First-principles data

Ge3Si3N8 (P-6), -0.5% strain applied along the [0001] axis / PBE / calculated lowest direct bandgap: 3.283 eV
rock-salt BN / GW (G0W0 from PBE) / calculated lowest direct bandgap: 6.797 eV [experimental value: BN (hexagonal (h-BN), P63/mmc): smallest direct gap = 6.4 eV (film, 300 K, photocurrent spectroscopy)]
AlAuRb2F6 (Fm-3m) / WC / calculated lowest direct bandgap: 1.258 eV
ReTlS4 (I41/amd) / HSE06@PBE / calculated lowest direct bandgap: 1.858 eV
γ-GaSe (R3m) / GW (G0W0 from PBE) / calculated lowest direct bandgap: 1.958 eV [experimental value: band gap = 2.0 eV]
Al8P3As5 (Pm), -3.6% strain applied along the [001] axis / MS2 / calculated lowest direct bandgap: 1.537 eV
HfGeO4 (P-4m2) / HSEsol / calculated lowest direct bandgap: 2.357 eV
SnGe3Si2N8 (Pm) / HSE06@PBE / calculated lowest direct bandgap: 3.602 eV
ScYO3 (R-3c), at 10 GPa / r2SCAN / calculated lowest direct bandgap: 4.029 eV
Cd4CsAs3 (P4/mmm) / r2SCAN / calculated lowest direct bandgap: 0.631 eV
4H-SiC, initial space group P63mc / WC / calculated lowest direct bandgap: 3.273 eV [experimental value: SiC (cubic, F-43m): smallest direct gap = 6.0 eV (300 K)]
Zn3S2Se (R3) / r2SCAN / calculated lowest direct bandgap: 2.364 eV
AlGa2N3 (P3m1), (0001)-plane biaxial strain: +3%, cell clamped out of plane / HSEsol / calculated lowest direct bandgap: 3.141 eV [experimental value: AlGa2N3 (alloy, P63mc): band gap = 4.09 eV (film, photoluminescence peak)]
Al2In2AsPSb2 (Pmm2) / PBE0 / calculated lowest direct bandgap: 1.427 eV
cubic AlP, (110)-plane biaxial strain: +1.6%, cell clamped out of plane / PBE0 / calculated lowest direct bandgap: 4.376 eV [experimental value: unstrained AlP (F-43m): smallest direct gap = 3.62 eV]
BiAuCl4 (Cmmm), 1.5 GPa / r²SCAN+D3(BJ) / calculated lowest direct bandgap: 1.352 eV
SnGeSe2 (Pmc21), +0.5% biaxial strain in the (001) plane / LDA / calculated lowest direct bandgap: 0.780 eV
AlBN2 (Pmc21), +2% uniaxial strain along [100] / PBEsol / calculated lowest direct bandgap: 4.393 eV
MoSSe (P-6m2), +1% isotropic strain within the (0001) plane / HSE06@PBE / calculated lowest direct bandgap: 1.346 eV
HfTiI8 (P2), +1% uniaxial strain along [010] / PBE0 / calculated lowest direct bandgap: 2.700 eV
GeBi3SbSe7 (P3m1) / LDA / calculated lowest direct bandgap: 0.263 eV
Mg3Sb2 (P-3m1) / GW (G0W0 from PBEsol) / calculated lowest direct bandgap: 1.648 eV
t-HfO2, 10 GPa / r2SCAN / calculated lowest direct bandgap: 5.399 eV [experimental value: HfO2 (monoclinic, P21/c) at ambient pressure: smallest direct gap = 5.61 eV (powder, 300 K, diffuse reflectance)]
cubic ZrBaO3, 6 GPa / PBE / calculated lowest direct bandgap: 3.452 eV [experimental value: ZrBaO3 (cubic perovskite, Pm-3m) at ambient pressure: smallest direct gap = 4.86 eV (UV-visible transmittance)]